Relaxed structures from a DFT study of interstitial K in Pb2ZrTiO6 (R3m)

They can include metastable forms and reference structures, such as a clean host or a free molecule. Learned potentials proposed many of the starting structures, and made any amorphous part.

A periodic cell (KO36Pb12Ti6Zr6, charge +1), relaxed in r2SCAN with forces of up to 0.21 eV/Å left:
61
Lattice="5.7339 -6.621 -4.7477 -2.867 8.2762 -4.7477 5.7339 6.621 4.7477" pbc="T T T"
O 3.031 0.114 -7.639
O 4.173 2.594 -7.518
Ti 3.021 1.561 -6.231
K 1.557 4.161 -6.225
O 4.373 0.683 -5.373
O 7.217 5.873 -5.281
O 5.667 -1.714 -5.186
O 4.402 5.705 -5.216
O 1.441 6.194 -5.003
O 3.184 3.028 -4.924
Pb 5.597 3.403 -4.939
Pb 3.049 -1.712 -4.822
Zr 5.767 0.091 -3.916
Zr 8.495 4.985 -3.866
Zr 2.936 5.058 -3.814
Pb 6.318 -2.964 -3.208
O 5.588 1.843 -2.938
O 7.138 8.86 -2.901
O 4.175 -0.788 -2.802
O 7.175 -0.829 -2.765
O 1.318 4.181 -2.816
O 6.986 4.213 -2.787
O 1.486 8.967 -2.789
O 4.219 9.084 -2.822
Pb -0.044 6.404 -2.703
O 3.003 6.696 -2.702
Pb 3.047 1.875 -2.633
O 4.24 4.112 -2.606
Pb 8.687 1.48 -2.5
Pb 5.785 6.852 -2.473
Ti 0.053 3.294 -1.566
Ti 8.688 -1.665 -1.506
Ti 5.786 3.344 -1.504
Ti 2.77 8.273 -1.546
Ti 2.881 -1.477 -1.422
O 8.521 -0.016 -0.571
O 7.15 2.429 -0.612
O 4.37 2.349 -0.516
O 10.066 2.455 -0.529
O 1.419 2.578 -0.459
O 1.526 7.412 -0.456
O 7.259 7.358 -0.529
O 4.346 7.463 -0.485
O 4.398 12.335 -0.509
O 2.66 0.042 -0.43
O 5.651 4.876 -0.359
O 2.903 9.891 -0.448
Pb 3.175 5.139 -0.268
Pb 5.78 0.007 -0.191
Pb 0.056 0.077 -0.038
Pb 5.198 9.69 0.035
Zr 8.579 1.63 0.769
Zr 2.979 1.659 0.858
Zr 5.863 6.596 0.889
O 8.48 3.414 1.787
O 2.884 3.461 1.875
O 4.179 5.877 1.919
O 5.676 8.373 1.946
O 4.322 10.751 1.959
O 7.174 5.701 2.051
Pb 6.043 3.395 2.243

A periodic cell (KO36Pb12Ti6Zr6, charge -1), relaxed in r2SCAN with forces of up to 0.26 eV/Å left:
61
Lattice="5.7339 -6.621 -4.7477 -2.867 8.2762 -4.7477 5.7339 6.621 4.7477" pbc="T T T"
O 4.341 2.46 -7.585
Ti 2.776 1.664 -6.377
K 6.374 3.693 -5.801
O 2.742 3.412 -5.465
O 4.203 0.625 -5.363
O 5.947 -1.597 -5.335
O 4.375 5.851 -5.292
O 7.248 5.97 -5.29
O 1.472 5.948 -5.227
Pb 2.943 -1.568 -4.939
Zr 5.827 -0.105 -3.922
Pb 4.576 2.626 -3.894
Zr 8.568 4.968 -3.892
Zr 2.787 5.071 -3.895
O 4.264 -1.008 -2.958
O 1.355 4.024 -2.96
O 7.348 9.039 -2.989
O 1.566 9.077 -2.976
O 7.361 -0.83 -2.884
O 8.608 6.771 -2.914
O 4.324 8.95 -2.871
O 7.124 4.038 -2.812
O 2.815 6.743 -2.812
O -1.335 4.39 -2.749
Pb 5.91 -3.389 -2.555
Pb 2.29 1.455 -2.597
Pb 8.392 1.696 -2.613
Pb 5.567 6.6 -2.554
O 4.351 4.503 -2.534
Pb -0.12 6.69 -2.522
O 5.948 1.475 -2.437
Ti 2.935 -1.687 -1.56
Ti 8.616 -1.57 -1.555
Ti -0.112 3.356 -1.567
Ti 2.894 8.277 -1.544
Ti 5.848 3.463 -1.325
O 2.967 0.076 -0.716
O 8.673 0.102 -0.658
O 1.409 2.487 -0.656
O 4.301 7.392 -0.588
O 5.913 5.09 -0.486
O 1.448 7.625 -0.49
O 7.163 7.58 -0.54
O 3.089 9.939 -0.506
O 4.363 12.524 -0.473
O 4.41 2.706 -0.397
O 10.041 2.731 -0.409
O 7.215 2.652 -0.345
Pb 5.695 0.092 -0.172
Pb 2.936 4.877 -0.204
Pb 5.661 10.042 -0.192
Zr 2.88 1.66 0.7
Zr 8.64 1.68 0.865
Zr 5.731 6.739 0.886
O 2.752 3.429 1.794
O 7.229 5.487 1.836
O 4.339 5.67 1.883
O 5.305 8.534 1.885
Pb 5.948 3.542 2.145
O 8.637 3.225 2.16
Pb 5.666 6.494 4.574

A periodic cell (KO36Pb12Ti6Zr6, charge -3), relaxed in r2SCAN with forces of up to 0.24 eV/Å left:
61
Lattice="5.7339 -6.621 -4.7477 -2.867 8.2762 -4.7477 5.7339 6.621 4.7477" pbc="T T T"
O 4.216 2.215 -7.731
Ti 2.87 1.613 -6.27
O 4.36 0.708 -5.495
O 7.345 5.672 -5.426
O 3.019 3.198 -5.26
O 5.725 -1.829 -5.164
O 1.207 5.554 -5.103
Pb 5.722 3.347 -4.89
Pb 0.05 3.487 -4.86
O 4.963 5.515 -4.622
Zr 5.633 -0.027 -3.938
Zr 8.625 4.873 -3.905
Zr 2.935 4.964 -3.891
O 3.69 -0.524 -3.26
K 5.718 -3.957 -3.234
O 7.49 -0.627 -2.92
O 7.078 3.983 -2.886
O 8.423 6.616 -2.887
O 5.593 1.655 -2.832
O 1.396 3.968 -2.826
O 2.8 6.628 -2.798
O 4.233 8.948 -2.767
O 4.272 3.975 -2.705
Pb 5.76 6.653 -2.663
O 7.136 8.962 -2.727
Pb 2.881 1.747 -2.563
Pb 0.11 6.726 -2.568
Pb 8.532 1.576 -2.489
O 1.316 8.966 -2.516
Ti 2.97 -1.641 -1.659
Pb 5.839 -1.684 -1.613
Ti 0.016 3.257 -1.559
Ti 5.672 3.342 -1.553
Ti 8.653 -1.765 -1.518
Ti 2.842 8.226 -1.441
O 1.401 2.344 -0.553
O 7.109 2.289 -0.584
O 9.995 2.398 -0.579
O 2.926 -0.053 -0.545
O 8.724 -0.129 -0.482
O 4.269 2.618 -0.463
O 5.902 4.89 -0.53
O 1.439 7.234 -0.52
O 4.21 7.235 -0.475
O 4.325 12.343 -0.539
O 7.316 7.364 -0.401
O 2.944 9.751 -0.399
Pb 8.563 4.983 -0.288
Pb 2.83 5.102 -0.125
Pb 5.598 0.523 0.122
Zr 8.62 1.583 0.843
Zr 5.739 6.615 0.824
Zr 2.876 1.641 0.859
O 8.643 3.385 1.809
O 4.3 5.51 1.855
O 5.683 8.285 1.921
O 4.431 10.714 1.916
O 2.692 3.285 2.007
O 7.027 5.602 2.067
Pb 5.844 3.545 2.2
Pb 5.918 6.366 4.509

A periodic cell (KO36Pb12Ti6Zr6, atomic moments summing to 0.9 μB), relaxed in r2SCAN with forces of up to 0.20 eV/Å left:
61
Lattice="5.7339 -6.621 -4.7477 -2.867 8.2762 -4.7477 5.7339 6.621 4.7477" pbc="T T T"
O 3.053 0.132 -7.488
O 4.228 2.594 -7.42
Ti 2.738 1.632 -6.334
O 4.305 5.711 -5.342
O 4.305 0.814 -5.183
O 1.337 5.856 -5.162
O 5.786 -1.751 -5.081
O 2.847 3.24 -5.117
Pb 2.93 -1.383 -4.963
O 7.091 6.081 -4.889
Pb 5.15 2.995 -4.698
Zr 2.741 4.997 -3.893
Zr 5.737 -0.054 -3.827
Zr 8.622 5.011 -3.824
O 1.375 8.838 -2.98
O 3.087 6.743 -2.896
O 4.234 -0.844 -2.756
O 7.3 -0.693 -2.751
O 5.798 1.768 -2.788
O -1.275 4.209 -2.756
O 4.398 4.169 -2.784
O 4.158 9.271 -2.775
Pb 8.371 1.896 -2.656
O 7.191 4.149 -2.657
Pb 5.664 6.432 -2.719
O 7.196 9.043 -2.74
Pb 2.541 1.564 -2.62
O 1.428 4.247 -2.619
Pb 5.965 -3.412 -2.547
Pb -0.002 6.747 -2.464
Ti 2.881 8.209 -1.555
K 1.372 10.809 -1.601
Ti 2.927 -1.659 -1.507
Ti 8.503 -1.505 -1.509
Ti -0.075 3.333 -1.532
Ti 5.652 3.313 -1.499
O 2.702 -0.001 -0.604
O 10.035 2.444 -0.568
O 1.421 2.471 -0.624
O 1.452 7.39 -0.552
O 4.216 12.473 -0.602
O 4.31 2.486 -0.477
O 7.24 7.359 -0.5
O 4.369 7.504 -0.541
O 8.432 -0.02 -0.354
O 7.113 2.519 -0.444
O 5.701 4.928 -0.438
Pb 2.666 4.807 -0.275
O 3.04 9.794 -0.179
Pb 5.451 9.861 -0.238
Pb 5.763 0.14 -0.047
Zr 2.745 1.578 0.726
Zr 8.683 1.648 0.821
Zr 5.603 6.653 0.803
Pb 6.318 3.605 1.622
O 2.595 3.492 1.686
O 7.263 5.807 1.822
O 5.835 8.444 1.828
O 8.592 3.448 1.893
O 4.338 5.79 2.165
Pb 5.627 6.336 4.341

A periodic cell (KO36Pb12Ti6Zr6, charge -3), relaxed in r2SCAN with forces of up to 0.24 eV/Å left:
61
Lattice="5.7339 -6.621 -4.7477 -2.867 8.2762 -4.7477 5.7339 6.621 4.7477" pbc="T T T"
Ti 2.77 1.526 -6.387
Pb 4.235 3.919 -6.228
O 4.172 0.664 -5.395
O 5.701 -1.644 -5.268
O 1.316 5.715 -5.314
O 7.059 5.798 -5.318
Pb 0.169 3.35 -4.945
O 2.59 3.015 -4.832
O 4.328 6.421 -4.741
Pb 6.411 3.135 -4.642
Zr 5.715 -0.011 -3.956
Zr 8.573 4.908 -3.941
Zr 2.87 5.022 -3.925
O -1.394 8.479 -3.263
K 5.231 -3.046 -3.197
O 4.265 8.853 -2.96
O 4.072 -0.792 -2.943
O 5.525 1.813 -2.882
O 8.325 6.663 -2.931
O 1.302 4.13 -2.774
O 2.539 6.719 -2.805
O 1.511 9.194 -2.847
O 7.228 9.184 -2.777
O 7.011 -0.869 -2.69
Pb 3.019 1.621 -2.708
O 4.336 4.357 -2.688
Pb 5.676 6.546 -2.722
Pb -0.004 6.611 -2.612
Pb 8.805 1.529 -2.522
O 7.114 4.287 -2.346
Ti 8.517 -1.68 -1.578
Ti 2.844 -1.635 -1.574
Ti 0.037 3.336 -1.586
Ti 2.943 8.249 -1.649
Ti 5.708 3.345 -1.444
O 2.942 -0.009 -0.654
O 4.065 2.536 -0.681
O 3.189 9.931 -0.725
O 8.648 0.131 -0.635
O 9.838 2.66 -0.601
O 4.209 7.301 -0.627
O 1.202 2.412 -0.472
O 7.092 7.315 -0.542
O 1.391 7.6 -0.469
O 4.223 12.545 -0.477
O 6.893 2.367 -0.383
Pb 8.617 4.989 -0.414
Pb 5.834 -0.015 -0.259
O 5.479 4.789 -0.204
Pb 3.014 4.916 -0.23
Zr 2.877 1.609 0.745
Zr 8.596 1.63 0.805
Zr 5.711 6.618 0.815
O 2.937 3.487 1.737
O 5.52 8.433 1.842
O 8.354 3.377 1.905
O 4.022 5.928 1.883
O 7.057 5.782 2.033
O 4.314 10.869 1.955
Pb 5.841 3.312 2.134
Pb 5.828 6.449 4.467

A periodic cell (KO36Pb12Ti6Zr6, charge +1), relaxed in HSE06 with forces of up to 0.16 eV/Å left:
61
Lattice="5.7339 -6.621 -4.7477 -2.867 8.2762 -4.7477 5.7339 6.621 4.7477" pbc="T T T"
O 4.2 2.524 -7.543
Ti 3.052 1.543 -6.199
K 1.522 4.13 -6.247
O 4.363 0.669 -5.36
O 7.179 5.865 -5.261
O 5.667 -1.732 -5.193
O 4.372 5.752 -5.225
O 3.19 3.031 -4.969
O 1.412 6.162 -5.021
Pb 5.576 3.424 -4.878
Pb 3.038 -1.72 -4.772
Zr 5.766 0.088 -3.9
Zr 8.496 4.992 -3.85
Zr 2.924 5.063 -3.798
Pb 6.308 -2.949 -3.171
O 7.131 8.872 -2.968
O 5.582 1.82 -2.924
O 8.725 6.718 -2.864
O 4.232 9.041 -2.859
O 7.2 -0.857 -2.836
O 4.202 -0.818 -2.815
O 1.336 4.167 -2.79
O 7.015 4.176 -2.783
O 1.516 8.999 -2.809
O 4.295 4.117 -2.687
Pb -0.006 6.353 -2.661
O 2.95 6.709 -2.719
Pb 3.07 1.9 -2.592
Pb 8.695 1.504 -2.475
Pb 5.817 6.889 -2.446
Ti 8.69 -1.68 -1.486
Ti 0.059 3.279 -1.525
Ti 5.796 3.358 -1.493
Ti 2.757 8.279 -1.529
Ti 2.895 -1.448 -1.406
O 8.518 -0.014 -0.632
O 7.12 2.412 -0.631
O 10.025 2.462 -0.576
O 2.74 0.079 -0.479
O 4.317 2.437 -0.526
O 1.497 7.442 -0.493
O 7.244 7.401 -0.542
O 4.327 7.464 -0.49
O 2.92 9.908 -0.474
O 4.377 12.405 -0.529
O 1.375 2.555 -0.432
O 5.667 4.897 -0.397
Pb 3.208 5.144 -0.205
Pb 5.77 -0.028 -0.13
Pb 0.069 0.078 0.026
Pb 5.192 9.683 0.069
Zr 8.549 1.611 0.744
Zr 2.98 1.662 0.877
Zr 5.867 6.605 0.905
O 8.456 3.377 1.763
O 2.856 3.446 1.89
O 4.202 5.833 1.899
O 5.674 8.373 1.943
O 4.335 10.759 1.935
O 7.218 5.716 2.004
Pb 6.071 3.418 2.268

A periodic cell (KO36Pb12Ti6Zr6, net moment 1 μB), relaxed in HSE06 with forces of up to 0.13 eV/Å left:
61
Lattice="5.7339 -6.621 -4.7477 -2.867 8.2762 -4.7477 5.7339 6.621 4.7477" pbc="T T T"
O 3.03 0.143 -7.488
O 4.218 2.568 -7.477
Ti 2.706 1.635 -6.346
O 4.368 5.718 -5.349
O 4.321 0.807 -5.19
O 2.885 3.257 -5.161
O 1.375 5.905 -5.188
O 5.81 -1.739 -5.104
O 7.142 6.086 -4.965
Pb 2.932 -1.349 -4.919
Pb 5.156 2.988 -4.644
Zr 2.721 4.977 -3.894
Zr 5.752 -0.058 -3.811
Zr 8.609 5.026 -3.822
O 1.348 8.802 -3.034
O 3.112 6.705 -2.93
O 4.21 -0.861 -2.812
O 5.804 1.746 -2.769
O 4.378 4.143 -2.79
O 4.161 9.246 -2.831
O 7.283 -0.772 -2.741
Pb 8.351 1.964 -2.654
O 7.192 4.129 -2.695
O -1.306 4.206 -2.722
O 1.405 4.225 -2.678
O 7.18 9.037 -2.737
Pb 2.503 1.609 -2.609
Pb 5.571 6.416 -2.625
Pb 6.027 -3.397 -2.511
Pb -0.013 6.754 -2.412
Ti 2.875 8.186 -1.556
K 1.352 10.737 -1.594
Ti 2.954 -1.653 -1.5
Ti 8.515 -1.457 -1.467
Ti -0.104 3.35 -1.508
Ti 5.642 3.301 -1.456
O 2.712 0.026 -0.686
O 1.43 2.499 -0.649
O 4.463 7.533 -0.577
O 4.251 12.526 -0.575
O 4.317 2.497 -0.485
O 10.046 2.481 -0.537
O 5.68 4.931 -0.461
O 1.436 7.404 -0.524
O 7.277 7.374 -0.481
O 8.467 0.013 -0.414
O 7.109 2.553 -0.439
Pb 2.669 4.771 -0.228
O 3.082 9.835 -0.156
Pb 5.424 9.836 -0.215
Pb 5.753 0.104 -0.004
Zr 2.728 1.551 0.701
Zr 8.679 1.674 0.847
Zr 5.581 6.656 0.823
O 2.609 3.437 1.654
Pb 6.322 3.632 1.674
O 7.231 5.785 1.799
O 5.815 8.427 1.847
O 8.567 3.434 1.918
O 4.304 5.78 2.117
Pb 5.651 6.319 4.371

A periodic cell (KO36Pb12Ti6Zr6, charge -1), relaxed in HSE06 with forces of up to 0.24 eV/Å left:
61
Lattice="5.7339 -6.621 -4.7477 -2.867 8.2762 -4.7477 5.7339 6.621 4.7477" pbc="T T T"
O 4.306 2.492 -7.665
Ti 2.755 1.648 -6.358
K 6.297 3.656 -5.772
O 2.784 3.37 -5.463
O 4.204 0.677 -5.406
O 5.873 -1.601 -5.341
O 4.387 5.842 -5.326
O 1.489 5.943 -5.274
O 7.243 5.951 -5.31
Pb 2.967 -1.565 -4.882
Zr 5.853 -0.118 -3.902
Zr 8.549 4.962 -3.885
Zr 2.789 5.1 -3.893
Pb 4.561 2.603 -3.827
O 4.249 -0.946 -2.971
O 1.343 4.088 -2.99
O 7.329 9.031 -2.975
O 1.536 9.079 -2.973
O 7.362 -0.87 -2.898
O 2.848 6.782 -2.857
O 8.62 6.778 -2.948
O 4.3 9.014 -2.871
O 7.133 4.075 -2.777
O -1.343 4.383 -2.77
Pb 2.276 1.422 -2.56
Pb 8.405 1.686 -2.583
O 4.332 4.511 -2.567
Pb 5.941 -3.424 -2.518
O 6.009 1.455 -2.471
Pb 5.54 6.583 -2.533
Pb -0.146 6.673 -2.493
Ti -0.121 3.355 -1.562
Ti 2.946 -1.701 -1.548
Ti 8.617 -1.563 -1.527
Ti 2.898 8.272 -1.506
Ti 5.881 3.482 -1.295
O 2.94 0.061 -0.716
O 1.425 2.522 -0.687
O 8.637 0.081 -0.642
O 4.305 7.403 -0.61
O 7.171 7.547 -0.566
O 10.06 2.674 -0.464
O 5.869 5.092 -0.484
O 1.472 7.574 -0.519
O 3.038 9.915 -0.481
O 4.386 12.486 -0.508
O 4.448 2.696 -0.426
O 7.232 2.668 -0.353
Pb 2.965 4.86 -0.16
Pb 5.705 0.128 -0.113
Pb 5.645 10.045 -0.125
Zr 2.897 1.66 0.691
Zr 8.639 1.686 0.888
Zr 5.74 6.737 0.91
O 2.789 3.414 1.775
O 7.211 5.439 1.817
O 5.307 8.582 1.821
O 4.326 5.71 1.878
O 8.689 3.276 2.089
Pb 5.932 3.551 2.18
Pb 5.695 6.521 4.635

A periodic cell (KO36Pb12Ti6Zr6, charge -3), relaxed in HSE06:
61
Lattice="5.7339 -6.621 -4.7477 -2.867 8.2762 -4.7477 5.7339 6.621 4.7477" pbc="T T T"
O 4.231 2.223 -7.745
Ti 2.865 1.614 -6.249
O 4.352 0.724 -5.484
O 7.355 5.675 -5.432
O 2.976 3.177 -5.28
O 5.695 -1.838 -5.191
O 1.2 5.595 -5.114
Pb 5.733 3.363 -4.86
Pb 0.083 3.523 -4.83
O 4.988 5.534 -4.633
Zr 5.629 -0.027 -3.918
Zr 8.639 4.859 -3.897
Zr 2.935 4.997 -3.894
K 5.721 -3.952 -3.215
O 3.687 -0.536 -3.249
O 7.501 -0.644 -2.916
O 5.598 1.654 -2.857
O 7.082 3.991 -2.892
O 8.458 6.602 -2.915
O 1.4 3.961 -2.85
O 4.296 3.972 -2.765
O 2.81 6.613 -2.781
O 4.221 8.941 -2.798
O 7.144 8.936 -2.769
Pb 5.761 6.649 -2.672
Pb 2.87 1.785 -2.55
Pb 0.107 6.763 -2.514
Pb 8.525 1.552 -2.444
O 1.248 8.922 -2.432
Ti 2.95 -1.627 -1.655
Pb 5.859 -1.651 -1.578
Ti 5.648 3.36 -1.554
Ti 8.693 -1.77 -1.499
Ti 0.018 3.25 -1.535
Ti 2.834 8.221 -1.41
O 2.878 -0.071 -0.581
O 7.077 2.268 -0.579
O 1.397 2.366 -0.551
O 9.997 2.392 -0.584
O 5.863 4.886 -0.562
O 4.313 12.324 -0.572
O 8.737 -0.134 -0.519
O 4.221 2.662 -0.547
O 1.45 7.222 -0.497
O 4.208 7.258 -0.468
O 7.309 7.35 -0.44
O 2.913 9.737 -0.413
Pb 8.579 4.971 -0.242
Pb 2.842 5.104 -0.087
Pb 5.564 0.545 0.14
Zr 5.744 6.631 0.822
Zr 2.919 1.64 0.877
Zr 8.616 1.575 0.853
O 8.653 3.371 1.8
O 4.317 5.52 1.848
O 5.718 8.265 1.926
O 4.433 10.675 1.89
O 2.735 3.296 1.988
O 7.04 5.554 2.002
Pb 5.845 3.54 2.212
Pb 5.935 6.381 4.571

A periodic cell (KO36Pb12Ti6Zr6, net moment 1 μB), relaxed in HSE06 with forces of up to 0.11 eV/Å left:
61
Lattice="5.7339 -6.621 -4.7477 -2.867 8.2762 -4.7477 5.7339 6.621 4.7477" pbc="T T T"
O 3.119 0.074 -7.713
O 4.214 2.622 -7.495
Ti 2.937 1.501 -6.304
K 1.613 4.002 -6.296
O 4.506 0.774 -5.366
O 7.223 5.894 -5.291
O 5.641 -1.737 -5.176
O 4.407 5.729 -5.217
Pb 5.445 3.295 -5.139
O 1.46 6.078 -5.111
Pb 3.068 -1.685 -4.767
O 3.207 3.119 -4.778
Zr 5.763 0.141 -3.903
Zr 8.447 4.951 -3.871
Zr 2.927 5.025 -3.785
Pb 6.304 -2.917 -3.18
O 7.11 8.793 -3.028
O 5.587 1.878 -2.918
O 7.184 -0.851 -2.801
O 4.185 -0.745 -2.825
O 2.978 6.785 -2.799
O 4.236 9.105 -2.825
O 1.325 4.183 -2.748
O 7.01 4.25 -2.707
O 1.481 9.034 -2.746
Pb 3.098 1.873 -2.647
Pb -0.122 6.452 -2.61
Pb 8.719 1.52 -2.469
O 4.247 4.218 -2.506
Pb 5.715 6.859 -2.469
Ti 8.682 -1.668 -1.489
Ti 0.079 3.301 -1.546
Ti 5.787 3.379 -1.5
Ti 2.761 8.277 -1.544
Ti 2.911 -1.526 -1.405
O 8.472 -0.019 -0.607
O 7.125 2.424 -0.609
O 10.023 2.433 -0.579
O 4.413 12.314 -0.566
O 4.338 2.383 -0.518
O 1.561 7.394 -0.48
O 4.345 7.441 -0.519
O 7.214 7.352 -0.522
O 2.734 -0.019 -0.392
O 1.381 2.554 -0.443
O 2.923 9.879 -0.436
O 5.657 4.857 -0.298
Pb 3.212 5.144 -0.224
Pb 5.772 -0.058 -0.141
Pb 0.056 0.058 -0.037
Pb 5.189 9.744 0.06
Zr 8.544 1.634 0.734
Zr 2.974 1.658 0.839
Zr 5.864 6.61 0.909
O 8.531 3.41 1.775
O 2.866 3.467 1.868
O 4.181 5.886 1.935
O 5.675 8.386 1.939
O 4.32 10.743 1.938
O 7.194 5.71 2.043
Pb 6.06 3.435 2.232

A periodic cell (KO36Pb12Ti6Zr6, charge -3), relaxed in HSE06 with forces of up to 0.12 eV/Å left:
61
Lattice="5.7339 -6.621 -4.7477 -2.867 8.2762 -4.7477 5.7339 6.621 4.7477" pbc="T T T"
O 4.304 1.996 -8.029
Ti 2.741 1.533 -6.408
Pb 4.277 3.748 -6.051
O 4.125 0.637 -5.372
O 5.622 -1.665 -5.256
O 1.318 5.793 -5.304
O 6.96 5.812 -5.249
Pb 0.166 3.297 -4.928
O 2.482 3.027 -4.752
O 4.272 6.423 -4.778
Pb 6.512 3.054 -4.582
Zr 8.619 4.928 -3.969
Zr 5.709 -0.029 -3.931
Zr 2.824 5.054 -3.906
K 5.368 -3.13 -3.142
O 8.366 6.681 -2.969
O 4.211 8.901 -3.012
O 4.077 -0.868 -2.943
O 5.561 1.76 -2.852
O 1.414 9.051 -2.87
O 1.214 4.209 -2.783
O 4.278 4.251 -2.765
O 7.191 9.162 -2.762
O 7.005 -0.914 -2.731
Pb 3.05 1.751 -2.718
Pb 5.758 6.453 -2.725
O 2.606 6.699 -2.734
Pb 8.858 1.525 -2.522
Pb 0.095 6.788 -2.549
O 7.011 4.394 -2.383
Ti 3.011 8.261 -1.67
Ti 2.911 -1.611 -1.596
Ti 0.041 3.361 -1.584
Ti 8.492 -1.724 -1.516
Ti 5.709 3.39 -1.431
O 3.156 9.986 -0.826
O 2.844 0 -0.712
O 8.549 0.126 -0.651
O 4.113 2.541 -0.66
O 1.255 2.479 -0.551
O 9.895 2.588 -0.576
O 7.052 7.309 -0.564
O 4.195 7.426 -0.569
O 1.367 7.536 -0.482
O 4.181 12.555 -0.529
O 6.929 2.478 -0.399
Pb 8.72 5.058 -0.449
Pb 5.919 0.022 -0.295
O 5.394 4.859 -0.302
Pb 2.972 4.929 -0.114
Zr 2.917 1.623 0.714
Zr 8.632 1.635 0.791
Zr 5.721 6.607 0.808
O 2.823 3.407 1.771
O 5.548 8.411 1.845
O 7.062 5.708 1.946
O 4.018 5.873 1.89
O 8.38 3.315 1.958
O 4.221 10.793 1.971
Pb 6.007 3.348 2.119
Pb 5.92 6.444 4.447

A periodic cell (KO36Pb12Ti6Zr6, charge -3), relaxed in HSE06 with forces of up to 0.20 eV/Å left:
61
Lattice="5.7339 -6.621 -4.7477 -2.867 8.2762 -4.7477 5.7339 6.621 4.7477" pbc="T T T"
O 4.296 2.243 -7.785
Ti 2.731 1.539 -6.372
Pb 4.385 3.922 -6.133
O 5.58 -1.671 -5.262
O 4.118 0.695 -5.287
O 1.278 5.749 -5.283
O 7.024 5.777 -5.219
Pb 0.174 3.341 -4.961
O 4.205 6.162 -4.859
O 2.492 3.076 -4.829
Pb 6.527 3.006 -4.559
Zr 8.614 4.928 -3.986
Zr 5.686 -0.056 -3.927
Zr 2.762 5.053 -3.832
K 5.304 -3.141 -3.152
O 8.447 6.688 -2.979
O 4.207 8.837 -3.033
O 4.086 -0.865 -2.865
O 1.422 9.024 -2.858
O 7.02 -0.932 -2.75
O 5.594 1.732 -2.843
Pb 3.105 1.821 -2.828
O 4.225 4.148 -2.776
O 1.161 4.185 -2.786
Pb 5.822 6.488 -2.758
O 7.16 9.149 -2.771
O 2.568 6.658 -2.692
Pb 8.871 1.594 -2.547
Pb 0.103 6.843 -2.503
O 6.99 4.454 -2.386
Ti 3.028 8.288 -1.694
Ti 2.88 -1.641 -1.59
Ti 8.608 -1.629 -1.567
Ti 0.03 3.327 -1.568
Ti 5.708 3.395 -1.416
O 3.153 9.989 -0.861
O 4.177 2.465 -0.701
O 2.728 -0.065 -0.603
O 8.447 0.143 -0.614
O 9.888 2.562 -0.56
O 7.019 7.269 -0.597
O 4.185 7.441 -0.575
O 1.258 2.48 -0.539
Pb 8.698 5.037 -0.509
O 1.326 7.508 -0.489
O 4.177 12.517 -0.539
Pb 6.021 -0.072 -0.399
O 6.954 2.524 -0.407
O 5.366 4.853 -0.307
Pb 0.248 -0.13 -0.201
Pb 2.965 4.973 -0.107
Zr 2.988 1.607 0.658
Zr 8.607 1.647 0.801
Zr 5.734 6.625 0.812
O 2.955 3.384 1.686
O 4.044 5.935 1.834
O 5.552 8.412 1.854
O 8.363 3.311 1.98
O 7.051 5.702 1.959
O 4.168 10.74 2.003
Pb 5.935 3.388 2.141

A periodic cell (KO36Pb12Ti6Zr6, charge +1), relaxed in DD-RSH-CAM with forces of up to 0.11 eV/Å left:
61
Lattice="5.7339 -6.621 -4.7477 -2.867 8.2762 -4.7477 5.7339 6.621 4.7477" pbc="T T T"
O 4.215 2.487 -7.555
K 1.52 4.132 -6.264
Ti 3.057 1.538 -6.191
O 4.357 0.66 -5.348
O 7.169 5.862 -5.258
O 5.668 -1.743 -5.208
O 4.375 5.771 -5.226
O 3.19 3.024 -5.002
O 1.404 6.155 -5.029
Pb 5.554 3.437 -4.846
Pb 3.048 -1.72 -4.744
Pb -2.789 8.348 -4.692
Zr 5.769 0.097 -3.9
Zr 8.48 4.987 -3.844
Zr 2.915 5.071 -3.794
Pb 6.32 -2.938 -3.179
O 7.129 8.879 -2.982
O 7.204 -0.871 -2.863
O 5.576 1.807 -2.906
O 8.708 6.708 -2.856
O 4.243 9.016 -2.869
O 4.209 -0.839 -2.821
O 1.348 4.161 -2.781
O 7.023 4.159 -2.781
O 1.536 9.013 -2.819
O 4.307 4.108 -2.73
O 2.93 6.711 -2.727
Pb 3.081 1.921 -2.564
Pb -0.022 6.335 -2.618
Pb 8.696 1.51 -2.457
Pb 5.82 6.899 -2.428
Ti 8.685 -1.685 -1.483
Ti 0.052 3.272 -1.525
Ti 5.793 3.365 -1.491
Ti 2.758 8.28 -1.526
Ti 2.903 -1.434 -1.398
O 8.526 -0.012 -0.654
O 7.104 2.413 -0.631
O 10.014 2.465 -0.598
O 7.237 7.413 -0.552
O 2.775 0.095 -0.49
O 4.298 2.477 -0.536
O 1.489 7.453 -0.502
O 4.316 7.468 -0.496
O 2.935 9.908 -0.49
O 4.377 12.435 -0.542
O 1.352 2.55 -0.428
O 5.664 4.91 -0.414
Pb 3.223 5.146 -0.174
Pb 5.766 -0.042 -0.097
Pb 5.182 9.679 0.083
Zr 8.54 1.606 0.735
Zr 2.987 1.661 0.888
Zr 5.878 6.606 0.911
O 8.452 3.36 1.753
O 2.841 3.439 1.901
O 4.216 5.817 1.887
O 5.665 8.372 1.937
O 4.343 10.77 1.918
O 7.237 5.719 1.991
Pb 6.084 3.429 2.296
